Computed values

At the DFT (r2SCAN) level, IrBaB2 (Amm2, no. 38) shows a density of 7.60 g/cm^3, an E_compound − E_competing phases of 285 meV atom⁻¹, a cohesive energy per atom of 5.63 eV/atom and a density of states at the Fermi level of 0.35 per eV per atom. At the DFT (PBEsol) level, CeBa2O4 (Pbam, no. 55) shows a density of 6.30 g/cm^3. According to our DFT code (r2SCAN), lithium-doped Cu2O with a dopant concentration of 10^18 cm⁻³, annealed at 400 °C after growth at 1010 °C, an anion share of 0 and a hydrogen partial pressure of 10^−1 bar (remark: hydrogen from H2 or its compound with the anion, whichever gives it the lower chemical potential) has an acceptor binding energy of 0.145 eV and a log10(compensating charge concentration [cm^-3]) of 16.87. According to DFT (r2SCAN), Cu2ThGe2 (I4/mmm, no. 139) has a density of 9.55 g/cm^3, an E_compound − E_competing phases of -48 meV atom⁻¹, a cohesive energy per atom of 4.81 eV/atom and a density of states at the Fermi level of 0.31 per eV per atom. At the DFT (PBE) level, Cu Σ5(210) GB + 2B shows an EGB of -0.579 J/m^2, an E_seg of -1.37 eV per solute, a segregation energy of the least favorably bound solute of -1.42 eV and an expansion normal to the grain boundary of 0.564 Å. At the r2SCAN+U with independent particles and HSE06's gap level, MoTeO6 (R-3, no. 148) (gap: HSE06, wavelength: 589, thickness: 500) shows a variation of the optical absorption onset with polarisation of 0.00 eV, an absorption coefficient at 589 nm of 0.00 per μm, a maximum theoretical power conversion efficiency (PCE) of a solar absorber layer 500 nm thick of 1.5 %, an IPA optical dielectric constant of 5.93 and an Abbe number Vd of 9.9. According to r2SCAN+U, MnNiBa2O6 (P-3m1, no. 164) has a V/N of 13 A^3/atom. At the DFT (r2SCAN) level, TlTh2CN (I-4m2, no. 119) shows an E_f of -0.8 eV/atom. According to DFT (PBE), a GaHf2Sb3(001) slab (P-4m2, no. 115) has a WF of 4.6 eV. According to RPBE, ThRu3Si2 (P6/mmm) (compare: mixture) has a RPBE equilibrium volume of 16.82 A^3/atom and a RPBE formation energy of -0.723 eV/atom. According to DFT (r2SCAN), double perovskite Ba2ScTaO6 (Fm-3m) has a magnetic moment of 0.0 μB/atom. According to r2SCAN+rVV10, Ba(OH)2 (Pnma) has a V/N of 14 A^3/atom. As measured, Ba(OH)2 (P21/c) has a volume of 12.35 Å³/atom (10 K, diffraction). According to RPBE, the (110) surface of Ru2GaGe (Fm-3m) has an adsorption energy of intact H2 (RPBE) of -0.38 eV. According to VASP (PBE, k-mesh), 3C-SiC:NV⁻ (cap Ge/Ge/Ge, strain ε = (−2%, −2%, 0%)) has a zero-phonon line of 0.9839 eV, a radiative decay time of 104 ns and a Stark-shift dipole moment in the z direction of 1.85 D. According to hybrid DFT (HSE06), rubidium orthovanadate (Pmmn, no. 59) has a calculated energy band gap of 5.5 eV. According to PBE segregation energy in McLean's isotherm, Al with 0.3% Y, 200 nm grains and Σ5(310) boundaries has a solute concentration in the grain interior of 0.236 at%. According to hybrid DFT (HSE06), RhAgCs2Cl6 (Fm-3m, no. 225) has a calculated smallest valence-to-conduction band separation at the same k-point of 2.28 eV. According to r2SCAN+rVV10, calcium hydroxide (P-3m1, no. 164) has a density of 2.34 g/cm^3 and a cohesive energy per atom of 4.57 eV/atom. In experiments on Ca(OH)2 (P-3m1), the density is 2.23 g/cm³ (portlandite, given as specific gravity) and the cohesive energy is 2097.9 kJ/mol (298 K, standard enthalpy of atomisation). According to r2SCAN+rVV10, AgRhO2 (P63/mmc) has a V/N of 13 A^3/atom. According to DFT (r2SCAN), Pd5Zr3 (P4/nmm, no. 129) has a V/N of 18 A^3/atom. At the r2SCAN+rVV10 level, Ba3PN (P21/c, no. 14) shows a V/N of 30 A^3/atom. At the DFT (r2SCAN) level, HgCuKS2 (P21/m, no. 11) shows a magnetic moment of 0.0 μB/atom. At the VASP (PBEsol with hybrid band edges) level, Si, doped with 10^15 cm⁻³ B, grown at 850 °C (remark: an upper limit) shows a log10(compensating charge concentration [cm^-3]) of 12. According to hybrid DFT (HSE06), aluminum oxybromide (Pmmn, no. 59) has a calculated smallest valence-to-conduction band separation at the same k-point of 5.85 eV.